Calculated properties

Within revPBE, Ag4Cu3Al (Pmm2, No. 25) (+3% (100) biaxial strain) is found to have a theoretical band gap of 0.00 eV.

Within HSE03, silicon(IV) selenide (Ibam, No. 72) (uniaxially strained by -3.6% along [001]) is found to have a theoretical band gap of 2.09 eV. Experiment gives unstrained SiSe2 (phase not stated) a band gap of 2.4 eV.

Within GW (G₀W₀@PBEsol), MoSeTe (R3m, No. 160) (+2.4% (0001) biaxial strain, out-of-plane dimension fixed) is found to have a theoretical band gap of 0.85 eV.

Within AM05, Mg2Si (Fm-3m) is found to have a theoretical band gap of 0.24 eV. Experiment gives it a band gap of 0.78 eV (0 K).

Within GW (G₀W₀@PBE), ruthenium monosilicide (F-43m, No. 216) is found to have a theoretical band gap of 0.31 eV. When RuSi (P213) is measured, the band gap is 0.31 eV (activated resistivity).

InGaScAlO6 (Cm) (-1.2% biaxial strain in the (001) plane) was studied in PBE0, where its theoretical band gap equals 5.45 eV.

Within hybrid DFT (HSE06), LaTaP2Br2 (R-3m) (on the lattice of LaTaP2Cl2) is found to have a theoretical band gap of 0.22 eV.

lanthanum copper oxyselenide (P4/nmm, No. 129) (constrained to the LaCuOS lattice) was studied in DFT-PBE, where its theoretical band gap equals 1.37 eV. As measured, unstrained LaCuOSe (P4/nmm) has a band gap of 2.8 eV (direct).